Calculations on cubic PdTe2 (Pa-3) with WC yield a volume per atom of 24 Å³/atom. Measurements on PdTe2 (P-3m1) find a volume of 23.90 Å³/atom (113 K, diffraction).

With PBEsol, we obtain for wurtz-stannite Cu2CdSiS4 (at 5 GPa) (remark: doubtful) a static dielectric constant of 10.

Calculations on tetragonal Fe4Pd6ZnAg (I4/mmm) with HSEsol yield a computed band-gap energy of 0.0 eV.

Calculations on BaCd2C3N6 (C2/m) with BLYP yield a heat of formation of -0.4 eV per atom.

Calculations on rhombohedral NaLuPo2 (R-3m) with r²SCAN yield a heat of formation of -1.2 eV per atom.

With OFR2, we obtain for cubic Ba2InPO6 (Fm-3m) a heat of formation of -2.3 eV per atom.

With HSE06, we obtain for tetragonal NiIn4Cu2 (I4/mmm) a computed band-gap energy of 0.0 eV.

Calculations on rhombohedral CuAlSn2O6 (R3) with PBEsol yield a wavenumber of the lowest-lying optical phonon at the Brillouin zone centre (negative if imaginary) of 88.67 1/cm.

Calculations on In2SSe2 (Imm2) with PBEsol (remark: doubtful) yield a static dielectric constant of 13.

With AM05+SOC, we obtain for full-Heusler FeCo2Ge (+1.6% uniaxial strain along [111], other dimensions held) a magnetic moment per atom of 1.4 μB per atom. Measurements on unstrained FeCo2Ge (Fm-3m) find a saturation moment per atom of 1.42 μB (polycrystal, saturation magnetisation at 5 K).

With r²SCAN, we obtain for antiperovskite Ca3AuN a heat of formation of -0.8 eV per atom.

With r²SCAN, we obtain for Ca2AuSb (Fm-3m) a volume per atom of 26 Å³/atom.

With rev-vdW-DF2, we obtain for LaZn (Pm-3m) a DOS near E_F (about ±0.2 eV) of 1.034 states/eV per atom, an average electron speed at the Fermi level of 4.103 10⁵ m/s, a G_VRH of 25.85 GPa, a VRH Young's modulus of 65.96 GPa, a c11 of 72.67 GPa and a c12 of 37.24 GPa.

With LDA, we obtain for Si2CGe (P3m1) (+2.4% biaxial strain in the (0001) plane) a volume per atom of 15 Å³/atom.

With optB88-vdW, we obtain for orthorhombic RuAsP (Pmn21) (+3% biaxial strain in the (001) plane, other dimensions held) a computed minimum direct band gap of 0.770 eV.

With vdW-DF-cx, we obtain for φ-AgIn2 (at 1 GPa) a DOS near E_F (about ±0.2 eV) of 0.391 states/eV per atom.

Calculations on tetragonal CsSrH2F (P4/mmm) (+3% biaxial strain in the (001) plane) with r²SCAN yield a wavenumber of the lowest-lying optical phonon at the Brillouin zone centre (negative if imaginary) of 24.90 1/cm, an average electronic part of the relative permittivity of 2.690, a long-wavelength refractive index n_∞ averaged over polarisation directions of 1.640 and a birefringence Δn (n_e − n_o) of -0.020.

With PBEsol, we obtain for orthorhombic TiAl2 (Cmmm) (+2.25% shear strain between [100] and [001]) a DOS near E_F (about ±0.2 eV) of 0.443 states/eV per atom, an energy relative to the unstrained structure of 2.493 meV/atom and a τ of 2.291 GPa.

Calculations on Ca2Mg3Pd2 (C2/m) (+2% biaxial strain in the (001) plane, other dimensions held) with r2SCAN+rVV10 yield a DOS near E_F (about ±0.2 eV) of 0.493 states/eV per atom, an energy relative to the unstrained structure of 6.052 meV/atom and a mean in-plane stress (negative in compression) of 2.026 GPa.

With PET-MAD-S 1.6 (machine-learned potential), we obtain for Li3TaO4 (C2/m) (-3% biaxial strain in the (001) plane, other dimensions held) an energy relative to the unstrained structure of 14.97 meV/atom and a mean in-plane stress (negative in compression) of -9.192 GPa.

Calculations on tetragonal scheelite BiVO4 (I41/a) (+2% uniaxial strain along [001], other dimensions held) with GW (G₀W₀@r2SCAN) yield a computed band-gap energy of 3.5 eV.

With rSCAN, we obtain for cubic MgHfPdIn (F-43m) a heat of formation of -0.4 eV per atom.

With PBEsol, we obtain for monoclinic In6PSb3As2 (C2) a longitudinal sound velocity v_l (polycrystalline) of 3.824 km/s, a transverse acoustic velocity v_T in polycrystalline form of 2.065 km/s and a Debye characteristic temperature from elastic data of 219.1 K.

Calculations on tetragonal YSbO2F2 (P-4m2) with HSE06+BSE yield a median optical transition energy E_med of 6.173 eV.

With HSE12s, we obtain for trigonal SrLaPd2Sb2 (P-3m1) a computed band-gap energy of 0.0 eV.

With r²SCAN, we obtain for orthorhombic HfGeO4 (Pmmm) a heat of formation of -2.8 eV per atom.

Calculations on triclinic CaMgTl2BrCl5 (P1) (at 3 GPa) with LDA yield a computed band-gap energy of 3.3 eV.

Calculations on trigonal GaAl3As3Sb (P3m1) with B1WC yield a computed band-gap energy of 1.0 eV.

Calculations on hexagonal ScAlCO (P63mc) (+1.6% uniaxial strain along [1-100], other dimensions held) with DD-RSH-CAM yield a computed band-gap energy of 2.4 eV.

With r2SCAN+SOC, we obtain for orthorhombic V5Mo3 (Pmm2) (on the lattice of Ti5Mo3) a DOS near E_F (about ±0.2 eV) of 1.342 states/eV per atom.

With HSE06, we obtain for rhombohedral Ga5Al2SbAs6 (R3m) (+3% uniaxial strain along [11-20], other dimensions held) an energy relative to the unstrained structure of 8.969 meV/atom and a uniaxial tensile stress (negative in compression) of 3.894 GPa.

With LDA (VWN), we obtain for MgScPdCu (F-43m) a DOS near E_F (about ±0.2 eV) of 0.667 states/eV per atom and an average electron speed at the Fermi level of 5.483 10⁵ m/s.